DFT results

Compound & Space group & System & Theory & Result & experimental value \\
\hline
IrCo3 & Pm-3m & constrained to the TaCo3 lattice & r²SCAN & density of states within about 0.2 eV of the Fermi level 0.895 states/eV per atom; spin polarisation near the Fermi level -45.40 %; largest spin moment on one atom 2.046 μB & - \\
Cu4ClI3 & Cm & at 1 GPa & vdW-DF & hole mass (harmonic mean over directions) 0.728 m_e & - \\
MoReS4 & P-6m2 & - & WC & density of states within about 0.2 eV of the Fermi level 0.560 states/eV per atom & - \\
Ti3VO8 & Cm & -1% biaxial strain in the (001) plane & r²SCAN & lattice constant a 12.08 Å; lattice constant b 3.703 Å; lattice constant c 6.560 Å; density 3.812 g/cm³; mean distance to the nearest neighbour 1.830 Å; shortest distance from V to its first shell of neighbours 1.669 Å & - \\
ZrSeTe & - & freestanding sheet & PET-OMAD-S (machine-learned potential) & lowest optical phonon at the zone centre (negative if imaginary) 77.24 cm⁻¹ & - \\
La2GaAl2As & Imm2 & - & GGA-PBE & theoretical band gap 0.00 eV & - \\
α2-Ti3Ga & - & - & PET-MAD-S 1.6 (machine-learned potential) & volume 16.2 Å³/atom & volume = 16.54 Å³/atom (diffraction) \\
RuNiAl2 & P4/mmm & +3% biaxial strain parallel to (001) & GGA-PBEsol & density of states within about 0.2 eV of the Fermi level 0.342 states/eV per atom; mean Fermi velocity 5.410 10⁵ m/s; energy relative to the unstrained cell 22.89 meV/atom; mean in-plane stress, positive in tension 9.614 GPa & - \\
Eu3CoO4 & Pm-3m & - & HSE & theoretical band gap 0.00 eV & - \\
Y3PbC & Pm-3m & - & LDA & bulk modulus 91 GPa & - \\
TaWO4 & Cmmm & - & PW91 & theoretical band gap 0.00 eV & - \\
InAlSb2 & R3m & - & GGA-PBEsol & energy relative to the P-4m2 order 6.371 meV/atom & - \\
MgZnO2 & P3m1 & +1.5% biaxial strain parallel to (11-20), zero out-of-plane strain & PET-MAD-S 1.6 (machine-learned potential) & energy relative to the unstrained cell 4.599 meV/atom; mean in-plane stress, positive in tension 4.073 GPa & - \\
cubic CsGeBr3 & - & - & LAK & hole mass (harmonic mean over directions) 0.087 m_e & - \\
BaSnHf2O6 & Pmm2 & -0.8% biaxial strain parallel to (001) & GGA-PBEsol & electron effective mass 0.90 m_e & - \\
Zn2TiSnO6 & R3 & under uniaxial strain of +1.5% in the [0001] direction & GGA-PBEsol & theoretical smallest direct gap 2.836 eV & - \\
Co4Ge7Si & C2 & under uniaxial strain of -0.75% in the [100] direction & GGA-PBE & longest distance from Si to its first shell of neighbours 2.416 Å; mean transverse strain 0.198 % & - \\
ScFeF5 & Cmcm & - & PBE+U & volume 14.8 Å³/atom & - \\
In2Al3As5 & R3m & - & GGA-PBE & hole mass (harmonic mean over directions) 0.169 m_e & - \\
Ir2PtCuAl4 & Pm & under uniaxial strain of +1% in the [100] direction & GGA-PBE & lattice constant a 5.432 Å; lattice constant b 2.900 Å; lattice constant c 7.686 Å; density 10.81 g/cm³; mean distance to the nearest neighbour 2.582 Å; shortest distance from Cu to its first shell of neighbours 2.631 Å & - \\
In5AlN6 & R3 & -2.4% biaxial strain parallel to (0001) & PET-OMAD-S (machine-learned potential) & energy relative to the unstrained cell 14.71 meV/atom; mean in-plane stress, positive in tension -6.847 GPa & - \\
TaNbB2 & R-3m & - & MACE-MPA-0 (machine-learned potential) & bulk modulus 288 GPa & - \\
AuLiSe & P4/mmm & - & PET-OMAD-S (machine-learned potential) & lowest optical phonon at the zone centre (negative if imaginary) -128.0 cm⁻¹ & - \\
HfZr2N3 & P-3m1 & - & GGA-PBEsol & resistivity times mean free path, ρλ (along c) 7.958 10⁻¹⁶ Ω m² & - \\
anti-Th3P4-type La4Sb3 & - & under uniaxial strain of -1.6% in the [111] direction & GGA-PBE & volume 32.5 Å³/atom & unstrained La4Sb3 (I-43d): volume = 32.08 Å³/atom (diffraction) \\
zincblende ZnS & F-43m & under uniaxial strain of -2% in the [111] direction & GW (G0W0 from PBEsol) & theoretical band gap 3.27 eV & unstrained ZnS (sphalerite, F-43m): band gap = 3.7 eV (0 K) \\
TaP & I4_1md & under uniaxial strain of -4.5% in the [100] direction & r²SCAN & energy relative to the unstrained cell 29.61 meV/atom; uniaxial stress, positive in tension -13.85 GPa & - \\
CdZnSSe & P3m1 & - & GGA-PBEsol & shear modulus (Hill average) 21.47 GPa; Young's modulus (Hill average) 57.80 GPa; elastic constant C11 91.24 GPa; elastic constant C12 49.64 GPa; elastic constant C13 42.71 GPa & - \\
β-tin-type InSb & - & +1% biaxial strain parallel to (001) & PET-OMAD-S (machine-learned potential) & volume 27.1 Å³/atom & unstrained InSb (F-43m): volume = 33.98 Å³/atom (diffraction) \\
NaBiZr2O6 & P4/mmm & - & HSE & theoretical band gap 3.21 eV & - \\
Nb4TaN5 & P-6m2 & -2% uniaxial strain along [0001] & GGA-PBEsol & volume 10.5 Å³/atom & - \\
LiH & Fm-3m & +3% uniaxial strain along [110], other dimensions held & PBE+D3(BJ) & energy relative to the unstrained cell 2.150 meV/atom; uniaxial stress, positive in tension 3.064 GPa & - \\